First-principles data

Crystal  Space group  Case  experiment  Method  Result
KLiHgS2  I-4m2  -  -  r2SCAN+rVV10  density 4.54 g/cm³; energy above competing phases 19 meV/atom; cohesive energy 2.89 eV/atom
MgH2  R3  -  MgH2 (alpha, rutile type, P42/mnm): refractive index 1.96 (at 589.3 nm, along c, optical measurement)  r2SCAN, of the electrons alone, at long wavelengths  refractive index 1.842; birefringence 0.000
YHF  R-3m  -  -  r2SCAN+rVV10  least plasma energy over polarisations 0.95 eV; share of sunlight that a flat surface absorbs 60 %; plasmonic quality −ε1/ε2 at 633 nm 0.00; reflectance at 633 nm 37 %
triclinic WOSCl$_{6}$  P1, #1  -  -  r2SCAN+rVV10  net magnetic moment 0.0 μB per atom
orthorhombic AgSbP$_{14}$  Pnma, #62  temperature: 300  -  Boltzmann equation in r2SCAN  mean width of the phonons, as a share of their frequency, in r2SCAN at 300 K 1.6 %
cubic P$_{2}$O$_{3}$S$_{2}$  I2$_{1}$3, #199  -  -  r2SCAN+rVV10  density 2.29 g/cm³; cohesive energy 4.44 eV/atom
In4SiS4  I-4  -  -  DFT-HSE06  computed band gap 2.1 eV
tetragonal WZn$_{3}$N$_{4}$  I$\bar{4}$2m, #121  -  WZn3N4 (Pmn21): band gap 4.0 eV (powder, diffuse reflectance)  DD-r2SCANH with spin-orbit coupling  computed band gap 3.6 eV
orthorhombic SiH$_{2}$  Pnma, #62  -  -  r2SCAN+rVV10  volume 13 Å³ per atom
triclinic ordered In$_{0.5}$Ga$_{1.5}$Se$_{3}$  P1, #1  -  -  DFT-r2SCAN  formation energy -0.7 eV per atom
cubic PtLaSb  F$\bar{4}$3m, #216  -  -  DFT-r2SCAN  net magnetic moment 0.0 μB per atom
trigonal Mg$_{2}$TlLiTe$_{3}$  P3m1, #156  -  -  the Wannier-Mott model (on r2SCAN's masses and permittivity)  computed binding energy of the exciton that the optical gap counts 0.06 eV
cubic OsRuSc$_{2}$  Fm$\bar{3}$m, #225  -  -  DFT-r2SCAN  width of the hyperbolic range of photon energy 0.00 eV; chroma C* 9; lightness L* 69; redness a* -9; yellowness b* -1; least plasma energy over polarisations 7.58 eV
cubic GeNF  P2$_{1}$3, #198  -  -  DFT-r2SCAN  volume 11 Å³ per atom
triclinic Li$_{3}$B$_{7}$O$_{12}$  P$\bar{1}$, #2  -  -  DFT-r2SCAN  density 2.32 g/cm³; energy above competing phases -6 meV/atom; cohesive energy 6.33 eV/atom
orthorhombic PSCl  Ama2, #40  -  -  the Bethe-Salpeter equation (on r2SCAN's bands)  binding energy of the lowest singlet exciton by the Bethe-Salpeter equation 0.710 eV; height of the first bright exciton above the lowest singlet 0.000 meV; total oscillator strength of the first bright exciton 2.07 per nm³; best-polarised oscillator strength of the first bright exciton 6.2 per nm³; height of the lowest singlet exciton above the lowest triplet 528.8 meV